DFT results

DFT-PBEsol run on Au1 Pd1 (space group R3̄m, #166), Pt incorporated on the Au sublattice (Pt_Au), biaxially strained by +1% in the (0001) plane ({111} in cubic notation), 25% replaced by platinum finished: unit cell dimension a = 2.846 angstrom, unit-cell parameter c = 13.44 angstrom, doped-site bond distance d_avg, averaged over the 12 nearest neighbours = 2.811 angstrom, change in average atomic volume = -1.066 %
DFT-PBE run on Al3 As1 Sb2 (space group Cm, #8), with -1% equibiaxial strain applied parallel to (001) finished: unit cell dimension a = 7.444 angstrom, b = 12.73 angstrom, unit-cell parameter c = 4.249 angstrom
DFT-PBEsol run on Nb1 O8 Ti2 W1 (space group Pm, #6) finished: unit cell dimension a = 4.757 angstrom, b = 2.891 angstrom, unit-cell parameter c = 9.501 angstrom, angle between the a and c axes of the conventional cell = 90.26 deg
DFT-PBE run on C3 Nb4 V2 (space group C2/m, #12) finished: unit cell dimension a = 15.90 angstrom, b = 3.064 angstrom, unit-cell parameter c = 4.874 angstrom, mass per unit volume = 7.126 g/cm3, avg. NN distance rNN = 2.122 angstrom, angle between the a and c axes of the conventional cell = 90.97 deg
DFT-PBEsol run on wurtzite indium monoantimonide (space group P6₃mc, #186) finished: unit cell dimension a = 4.598 angstrom, unit-cell parameter c = 7.571 angstrom, mass per unit volume = 5.667 g/cm3, avg. NN distance rNN = 2.821 angstrom, average distance from Sb to its 4 nearest neighbors = 2.824 angstrom [lab value: InSb (P63mc): a = 4.571, c = 7.522 Å (nanostructure, X-ray diffraction); InSb (cubic, F-43m): density = 5.775 g/cm³ (300 K)]
rev-vdW-DF2 run on Hf1 Se4 Zr1 (space group P3̄m1, #164), with +1.5% equibiaxial strain applied parallel to (0001) finished: unit cell dimension a = 3.784 angstrom, unit-cell parameter c = 12.26 angstrom
DFT-PBEsol run on EuGe2-type CaSi2 (space group P-3m1) finished: unit cell dimension a = 3.869 angstrom, unit-cell parameter c = 4.832 angstrom, mass per unit volume = 2.551 g/cm3, avg. NN distance rNN = 2.589 angstrom, closest atom–atom distance = 2.385 angstrom [lab value: a = 3.85, c = 5.2 Å (diffraction); CaSi2 (C12, R-3m): density = 2.5 g/cm³]
DFT-PBEsol run on nickel monoaluminide (space group Cmmm, #65), with +1.6% equibiaxial strain applied parallel to (110) finished: unit cell dimension a = 4.006 angstrom, b = 4.113 angstrom, unit-cell parameter c = 2.909 angstrom
DFT-PBEsol run on indium gallium zinc oxide (space group R3m, #160), Li incorporated on the Zn sublattice (Li_Zn), substituted fraction x = 1/4 finished: unit cell dimension a = 3.306 angstrom, unit-cell parameter c = 25.71 angstrom, doped-site bond distance d_avg, averaged over the 4 nearest neighbours = 2.015 angstrom, change in average atomic volume = -0.554 %
DFT-PBE run on Nb1 O5 Ta1 (space group P1, #1), Ti incorporated on the Nb sublattice (Ti_Nb), substituted fraction x = 1/4 finished: unit cell dimension a = 3.862 angstrom, b = 3.926 angstrom, unit-cell parameter c = 6.794 angstrom, doped-site bond distance d_avg, averaged over the 6 nearest neighbours = 2.008 angstrom, change in average atomic volume = -0.791 %
DFT-PBE run on Be3 Mg1 O4 (space group Cm, #8) finished: unit cell dimension a = 10.43 angstrom, b = 2.855 angstrom, unit-cell parameter c = 5.007 angstrom, mass per unit volume = 2.893 g/cm3, avg. NN distance rNN = 1.685 angstrom, angle between the a and c axes of the conventional cell = 117.4 deg
DFT-PBEsol run on Sb4 Sr3 Zn4 (space group C2/m, #12) finished: unit cell dimension a = 8.838 angstrom, b = 15.29 angstrom, unit-cell parameter c = 5.034 angstrom